formula  space group  method  remark  result  experiment
Mn₂Al₉C₅N  No. 156  r²SCAN  -  maximum local magnetic moment 4.01 μB; magnetisation μ_0M 0.00 T; Fermi-level spin polarization magnitude 0.00 %; lowest energy among non-FM spin configurations, referenced to FM -81 meV per magnetic atom  -
Gd₂W₃O₁₂ (gadolinium tungstate)  No. 230  HSE06  the magnetic order is undecided  maximum local magnetic moment 6.88 μB; magnetisation μ_0M 0.00 T; lowest energy among non-FM spin configurations, referenced to FM 0.0 meV per magnetic atom  -
BiMg2O4  Fd-3m  r²SCAN  -  maximum local magnetic moment 0.16 μB; magnetisation μ_0M 0.00 T; Fermi-level spin polarization magnitude 0.00 %; lowest energy among non-FM spin configurations, referenced to FM -7 meV per magnetic atom  -
B20 MnSi  P213  PBEsol  -  maximum local magnetic moment 0.91 μB; magnetisation μ_0M 0.48 T; Fermi-level spin polarization magnitude 32 %; lowest energy among non-FM spin configurations, referenced to FM 20 meV per magnetic atom  ordered moment = 0.4 μB (B20, for Mn, approximate, helical ordered state), saturation magnetisation = 0.188 T (field-induced saturation, low temperature)
Mn₂Ni₈Ga₄AlSi  No. 166  r²SCAN  -  maximum local magnetic moment 3.72 μB; magnetisation μ_0M 0.00 T; Fermi-level spin polarization magnitude 0.00 %; lowest energy among non-FM spin configurations, referenced to FM -12 meV per magnetic atom  -
GdScS₃  No. 62  r²SCAN  the magnetic order is undecided  maximum local magnetic moment 6.97 μB; magnetisation μ_0M 0.00 T; lowest energy among non-FM spin configurations, referenced to FM -1 meV per magnetic atom  -
Y2V2O7  Fd-3m  r²SCAN  -  maximum local magnetic moment 0.83 μB; magnetisation μ_0M 0.19 T; Fermi-level spin polarization magnitude 100 %; lowest energy among non-FM spin configurations, referenced to FM 9 meV per magnetic atom  -
MnIr2O4  Fd-3m  r²SCAN+U  -  maximum local magnetic moment 4.12 μB; magnetisation μ_0M 0.00 T; lowest energy among non-FM spin configurations, referenced to FM -8.1 meV per magnetic atom  -
Sr₆Ni₅O₁₅  No. 148  r²SCAN+U  the magnetic order is undecided  maximum local magnetic moment 1.67 μB; magnetisation μ_0M 0.07 T; lowest energy among non-FM spin configurations, referenced to FM 0.0 meV per magnetic atom  -
Nb₂VB₆  No. 166  r²SCAN  -  maximum local magnetic moment 1.04 μB; magnetisation μ_0M 0.00 T; Fermi-level spin polarization magnitude 0.00 %; lowest energy among non-FM spin configurations, referenced to FM -37 meV per magnetic atom  -
MnFe5Si2  P4/mmm  r²SCAN  -  maximum local magnetic moment 2.75 μB; magnetisation μ_0M 0.00 T; Fermi-level spin polarization magnitude 0.00 %; lowest energy among non-FM spin configurations, referenced to FM -26 meV per magnetic atom  -
Gd₂CuMnO₆  No. 14  r²SCAN+U  the magnetic order is undecided  maximum local magnetic moment 6.85 μB; magnetisation μ_0M 1.75 T; Fermi-level spin polarization magnitude 70 %; lowest energy among non-FM spin configurations, referenced to FM -19 meV per magnetic atom  -
Ba6Sr2Pd  Fm-3m  r²SCAN+rVV10  the magnetic order is undecided  maximum local magnetic moment 0.02 μB; magnetisation μ_0M 0.02 T; Fermi-level spin polarization magnitude 15 %  -
Y₂Mn₂Co₁₅  No. 166  r²SCAN  -  maximum local magnetic moment 3.48 μB; magnetisation μ_0M 1.50 T; Fermi-level spin polarization magnitude 45 %; lowest energy among non-FM spin configurations, referenced to FM 112 meV per magnetic atom  -
C15 LuCo₂  -  r²SCAN  -  maximum local magnetic moment 1.50 μB; magnetisation μ_0M 0.58 T; Fermi-level spin polarization magnitude 69 %; lowest energy among non-FM spin configurations, referenced to FM 63 meV per magnetic atom  -
Li₂₁Cr₆Mn₂Si₁₆H₂F₁₇  No. 139  r²SCAN  -  maximum local magnetic moment 0.79 μB; magnetisation μ_0M 0.00 T; Fermi-level spin polarization magnitude 0.00 %; lowest energy among non-FM spin configurations, referenced to FM -181 meV per magnetic atom  -
Li₄ScTi₃O₈  No. 115  r²SCAN  the magnetic order is undecided  maximum local magnetic moment 0.07 μB; magnetisation μ_0M 0.01 T; Fermi-level spin polarization magnitude 14 %; lowest energy among non-FM spin configurations, referenced to FM 0.0 meV per magnetic atom  -
Ag₄Mn₃O₈  No. 155  r²SCAN+U  -  maximum local magnetic moment 2.69 μB; magnetisation μ_0M 0.58 T; lowest energy among non-FM spin configurations, referenced to FM 6 meV per magnetic atom  -
SrLa₂Mn₃Sn₃  No. 129  r²SCAN  -  maximum local magnetic moment 4.19 μB; magnetisation μ_0M 0.00 T; Fermi-level spin polarization magnitude 0.00 %; lowest energy among non-FM spin configurations, referenced to FM -123 meV per magnetic atom  -
Ti2Nb4V4O11  C2/m  r²SCAN+U  -  maximum local magnetic moment 2.17 μB; magnetisation μ_0M 0.00 T; lowest energy among non-FM spin configurations, referenced to FM -221 meV per magnetic atom  -
Lu7Mn9Te32  P4mm  r²SCAN+rVV10  -  maximum local magnetic moment 4.46 μB; magnetisation μ_0M 0.04 T; Fermi-level spin polarization magnitude 13 %; lowest energy among non-FM spin configurations, referenced to FM -364 meV per magnetic atom  -
Sr2Fe3O3Se2  Pbam  r²SCAN  -  maximum local magnetic moment 3.19 μB; magnetisation μ_0M 0.00 T; lowest energy among non-FM spin configurations, referenced to FM -90 meV per magnetic atom  ordered moment = 3.38 μB (for Fe, 20 K, neutron powder diffraction)
Ti₂O₃ (titanium sesquioxide)  No. 60  r²SCAN+U  -  maximum local magnetic moment 0.68 μB; magnetisation μ_0M 0.00 T; lowest energy among non-FM spin configurations, referenced to FM -19 meV per magnetic atom  -
Np₂Cr₂C₃  No. 12  r²SCAN  -  maximum local magnetic moment 2.66 μB; magnetisation μ_0M 0.00 T; Fermi-level spin polarization magnitude 0.00 %; lowest energy among non-FM spin configurations, referenced to FM -62 meV per magnetic atom  -